First-principles data

Calculations on La3PS3 in R3c with HSE06 yield a calculated minimum direct band gap of 1.63 eV.
Calculations on WLiNaO4 in P4122 with r²SCAN yield a calculated density of 5.45 g cm⁻³, a signed distance to the hull of all other phases (positive above) of 22 meV atom⁻¹ and an E_coh of 5.50 eV/atom.
With r²SCAN, we obtain for InPt2Y2Gd3 in I-42m (remark: the magnetic order is undecided) a total magnetic moment per atom of 1.03 Bohr magnetons per atom.
With spin-polarised PBEsol, we obtain for the Pt/Co3/Ag1 stack under −2.4% strain a workfunction of 4.65 eV.
With PBEsol, we obtain for Pd2Ba2H in Amm2 a total magnetic moment per atom of 0.00 Bohr magnetons per atom.
With VASP (PBEsol with hybrid band edges), we obtain for niobium-doped WS2 with a dopant concentration of 10^20.7 cm⁻³, grown at 1000 °C and anion share 0.9 (remark: an upper limit) a log₁₀ of the concentration of compensating charges in cm⁻³ of 12.
With r²SCAN, we obtain for AlNaSi in P4/nmm a total magnetic moment per atom of 0.00 Bohr magnetons per atom.
Calculations on TaScC2 in R-3m with r²SCAN yield a formation energy from the elements of -0.83 eV/atom.
With LDA, we obtain for MoNaKO4 in Cmcm a calculated density of 3.37 g cm⁻³.
Calculations on BiSbCl6 in P3 with HSE06+D3 yield a calculated minimum direct band gap of 4.88 eV, a calculated density of 4.06 g cm⁻³ and a signed distance to the hull of all other phases (positive above) of 14 meV atom⁻¹.
Calculations on Lu2NaKO4 in R-3m with HSE06 yield a calculated minimum direct band gap of 5.50 eV.
Calculations on TiN/HfO2 (1.8 nm)/SiO2 (0.78 nm) with 1 Y in the cap plane with drift-diffusion with the PBEsol barrier (HSE06 oxide band edges) yield a gate threshold voltage of -0.366 V and a 2D carrier density in the channel of 16.3 10¹²/cm².
With PBE, we obtain for Cu4TiSc in P4/nmm a formation energy from the elements of -0.13 eV/atom.
Calculations on Nb2SiTe2 in I4/mmm with r2SCAN+rVV10 yield a volume of 21.1 Å3/atom.
Calculations on LiBr·H2O in Cmcm with DD-r2SCANH with spin-orbit coupling yield a calculated band gap E_g of 7.51 eV.
With our DFT code (r2SCAN), we obtain for as-grown Ge:Ga (Ga concentration 10^20.1 cm⁻³, growth at 575 °C) a log10 of the hole concentration in cm⁻³ of 20.10, an acceptor level measured from the valence-band edge of 0.00847 eV, a log10 of the solubility limit in cm⁻³ of 20.73 and a supersaturation Δμ of -0.425 eV.
With r²SCAN, we obtain for Cu3Gd2 in Cmce a volume of 19.2 Å3/atom.
With r2SCAN+rVV10, we obtain for the (011) surface plane of Ag2La in Imma a vacuum work function of 3.07 eV.
With our DFT code (PBEsol), we obtain for TiN: the TiN(001) surface with 1 Cl and 2 O added, and 1 N removed, structure 7de730 an E_rel (start = 0) of 0.58 eV.
Calculations on MnNiSr2O6 in P-3m1 with r2SCAN+U yield a volume of 12.2 Å3/atom.
With r2SCAN+rVV10, we obtain for CsSbSe2 in P21/c a calculated density of 4.87 g cm⁻³, a signed distance to the hull of all other phases (positive above) of -19 meV atom⁻¹ and an E_coh of 3.09 eV/atom. Measurements on it find a density of 4.92 g/cm³ (direct density measurement).
With r²SCAN, we obtain for B2 ZnAu in Pm-3m a calculated density of 13.96 g cm⁻³, a signed distance to the hull of all other phases (positive above) of 10 meV atom⁻¹, an E_coh of 2.67 eV/atom and a density of states at the Fermi level of 0.23 per eV per atom.
Calculations on the (001) surface of Ba2IrGa in Pmmn with r²SCAN yield a specific surface energy of 0.27 J/m2.
With r2SCAN+rVV10, we obtain for Be4CaSrAs4 in P-3m1 a calculated density of 4.22 g cm⁻³, a signed distance to the hull of all other phases (positive above) of 10 meV atom⁻¹ and an E_coh of 3.95 eV/atom.
Calculations on the HO–Si–Si–F surface dimer with r2SCAN ΔSCF with a full core hole yield a Si(2p) core-electron binding energy shift at the right atom of 0.87 eV.
Calculations on Sn4Ru2Ac2H in Pm (no spin) with r²SCAN yield a formation energy from the elements of -0.42 eV/atom.
With HSE06 defect energies with mass action, we obtain for niobium-doped WSe2 containing 30 mol% WS2, with a dopant concentration of 10^19.2 cm⁻³, grown at 650 °C and anion share 0.7 (remark: in holes, at the solubility limit) a base-10 logarithm of the doping limit per cm³ of 20.51.
Calculations on ZrCs2F6 in P-3m1 with r²SCAN yield a volume of 19.6 Å3/atom. In the lab, it shows a volume of 19.81 Å³/atom (diffraction).
With HSE06, we obtain for YZnAsO in P4/nmm a calculated band gap E_g of 1.80 eV. Measurements on it find a band gap of 1.9 eV (optical).
Calculations on V2SnZnO8 in C2/m with r²SCAN yield a volume of 12.6 Å3/atom.
Calculations on SrAlSiN3 in Cc with an estimate of Ce³⁺'s light (PBEsol ΔSCF and a learned potential's force constants) yield an estimated ΔE_Stokes(Ce³⁺) of 0.42 eV and an estimated spectral width of each of the two luminescence bands of trivalent cerium at 300 K of 259 meV.
With r²SCAN, we obtain for Ni8YCa2Sr in R3m a formation energy from the elements of -0.12 eV/atom.